Simulation summary

compound & symmetry & system & experiment & functional & remark & work function [eV] \\
\hline
hexagonal Ag$_3$Zn (0001) & P6$_3$/mmc & 6.9 Å thick film & - & r2SCAN & - & 4.42 \\
orthorhombic Ti$_4$ZrN$_5$ (001) & Immm & 15.2 Å thick film & - & optB88-vdW & - & 2.90 \\
CdAl2 & - & (100) film, about 7 Å thick ({110} on the underlying cubic axes) & - & PBE & - & 3.98 \\
ε-iron monosilicide (001) & - & 11.1 Å thick film & - & WC & doubtful & 4.45 \\
tetragonal RhLi$_4$H$_4$ (001) & I4/m & 6.1 Å thick film & - & r2SCAN & - & 3.08 \\
trigonal MoSeTe & P3m1 & 2D sheet, 4 monolayers & - & LDA & doubtful & 4.39 \\
CoNiSi4 & C2/m & (001) surface, 12.8 Å film & - & LDA & - & 5.24 \\
hexagonal Al$_2$ScP$_3$ (11$\bar{2}$0) & P$\bar{6}$m2 & 7.3 Å thick film & - & PBE & - & 4.78 \\
β-MoB2 & R-3m & (11-20) surface, 7.5 Å film & - & PBEsol & - & 4.80 \\
Au & Fm-3m & (111) surface, 4.7 Å film & work function 5.5 eV ((111) face, two-photon photoemission) & r2SCAN & - & 5.45 \\
Pd$_2$Rh & - & thin film exposing the (0001) face, film thickness ~14 Å, {111}-oriented with respect to the parent cubic axes & - & r2SCAN+rVV10 & - & 5.13 \\
monoclinic MoTaSe$_4$ & C2/m & 2D sheet, number of layers: 1 & - & PBE+D3(BJ) & - & 5.36 \\
hexagonal CoRh (10$\bar{1}$0) & P6$_3$/mmc & 6.8 Å thick film & - & vdW-DF2 & - & 4.93 \\
GaAu & - & thin film exposing the (001) face, thickness of about 10 Å, with substitution of the outermost Ga by Al & - & revPBE & - & 4.10 \\
clinocervantite (antimony dioxide) & - & (001) slab, 11.7 Å thick film & - & LAK & - & 6.62 \\
zirconium disulphide & - & neutral missing Zr atom (V$_\text{Zr}$) in a sheet, calculated in a cell of 36 atoms & - & LDA & - & 6.70 \\
CoVSi & - & thin film exposing the (110) face, around 12 Å in thickness, indices relative to the ordered structure's axes, outermost Si exchanged for Ti & - & LDA & doubtful & 4.26 \\
tetragonal MoW$_2$ (001) & I4/mmm & 9.5 Å thick film & - & PBE & - & 3.41 \\
monoclinic CuAuZr$_2$Hf$_2$ (100) & C2/m & 16.9 Å thick film & - & PBE & - & 3.88 \\
GeSb$_2$Se$_4$ & - & neutral missing Sb atom (V$_\text{Sb}$) (site 1 of 2) in a sheet, calculated in a cell of 28 atoms & - & rev-vdW-DF2 & doubtful & 5.59 \\
covellite CuS & P63/mmc & (0001) surface, 5.4 Å film & - & PBE+D4 & - & 4.53 \\
Fe2PtPd & I4/mmm & (100) surface, 5.7 Å film & - & r2SCAN+rVV10 & - & 4.83 \\
monoclinic NiCo$_4$Fe$_2$ (100) & C2/m & 14.9 Å thick film & - & PBEsol & - & 4.61 \\
fcc elemental rhodium (111) & - & 10.9 Å thick film & work function 5.4 eV (fcc, (111) face) & PBEsol & - & 5.32 \\